formula, space group, case, method, remark, result, experiment
tetragonal Ba2FrF5, I4/mmm, -, HSE06, -, theoretical band gap 7.35 eV, -
monoclinic ordered Sn0.5Ge0.125Si0.375, Cm, -, r²SCAN, -, theoretical band gap 0.51 eV, -
monoclinic Al4GaBN6, Cm, -, r²SCAN, -, density 3.856 g/cm³; mean distance to the nearest neighbour 1.787 Å; lattice constant a 15.83 Å; lattice constant b 3.042 Å; lattice constant c 4.873 Å; β of the conventional cell 90.38 °, -
Mg3ZnGa2Al3, P-62m, -, WC, -, density of states within about 0.2 eV of the Fermi level 0.319 states/eV per atom, -
cubic AlYLaZn, F-43m, -, AM05, -, formation energy -0.33 eV per atom, -
AlN, F-43m, -, SCAN+rVV10, -, volume 10.4 Å³ per atom, AlN (P63mc): volume 10.43 Å³/atom (diffraction)
tetragonal ordered In0.75Al0.25P, P-4m2, -, TASK, -, theoretical band gap 2.31 eV, "In0.75Al0.25P (alloy, P63mc): band gap 2.05 eV (nanostructure, 300 K, cathodoluminescence)"
orthorhombic TiAg2Cs2S4, C222, -, r²SCAN, -, electron effective mass 0.81 electron masses, -
rock salt SnSb, -, -, HSE12s, -, density of states within about 0.4 eV of the Fermi level 0.343 states/eV per atom, -
alpha-V2O5, Pmmn, +1.5% uniaxial strain along [010], MACE-MPA-0 (machine-learned potential), doubtful: it relaxed to a cell whose proportions differ from the given one's by over 8%, volume 14.3 Å³ per atom, unstrained V2O5 (Pmmn): volume 12.91 Å³/atom (diffraction)
trigonal ZnCdMgO3, P-3m1, uniaxially strained by -2% along [0001], r²SCAN, -, "energy relative to the unstrained cell 3.232 meV/atom; uniaxial stress, positive in tension -4.791 GPa", -
Au2AgZn, P4/mmm, -, PBEsol, -, density of states within about 0.2 eV of the Fermi level 0.264 states/eV per atom; mean Fermi velocity 11.51 10⁵ m/s; shear modulus (Hill average) 24.85 GPa; Young's modulus (Hill average) 70.49 GPa; elastic constant C11 155.3 GPa; elastic constant C12 132.7 GPa, -
tetragonal Pd2PtZn, P4/mmm, -, optB88-vdW, doubtful, mean Fermi velocity 3.432 10⁵ m/s, -
tetragonal Al8CoZr2, P4/mmm, -, PBEsol, without LO-TO splitting, highest zone-center phonon 394 cm⁻¹, -
TlScF6, R-3, at 20 GPa, r²SCAN, -, volume 11.3 Å³ per atom, -
orthorhombic Ga3AuMg2, Pmm2, -, PET-OMat-S (machine-learned potential), doubtful: it relaxed to a cell whose proportions differ from the given one's by over 8%, lowest optical phonon at the zone centre (negative if imaginary) 38.73 cm⁻¹, -